crystal, space group, case, theory, remark, highest zone-center phonon frequency [cm⁻¹], lab value
Hf2GeSiO8, "I-4, #82", -, DFT-PBE, without LO-TO splitting, 827, -
CuNi3Sn2Bi, "Cm, #8", -, PET-OMat-S (machine-learned potential), without LO-TO splitting, 227, -
BeZnSe2, "P3m1, #156", +4.5% shear strain between [0001] and [11-20], DFT-PBE, without LO-TO splitting, 492, -
MgSiN2, P3m1, -, vdW-DF-C09, without LO-TO splitting, 1029, "MgSiN2 (wurtzite-derived orthorhombic, Pna21): highest zone-centre phonon 1026 cm⁻¹ (powder, Raman)"
zirconium titanate, "P-4m2, #115", at 5 GPa, PET-OMat-S (machine-learned potential), without LO-TO splitting, 672, "ZrTiO4 (alloy, Pbcn) at ambient pressure: highest zone-centre phonon 799 cm⁻¹ (Raman spectroscopy)"
B2 rubidium bromide, -, +0.75% uniaxial strain along [110], DFT-PBE, without LO-TO splitting, 64, "RbBr (Fm-3m): highest zone-centre phonon 88 cm⁻¹ (film, far-infrared transmission)"
lead(II) oxide, -, "freestanding sheet, +1% biaxial strain in its plane", DFT-PBE, without LO-TO splitting, 442, -
CaMg7Ge4, "P-43m, #215", -, PET-OMAD-S+D3(BJ) (machine-learned potential), without LO-TO splitting, 312, -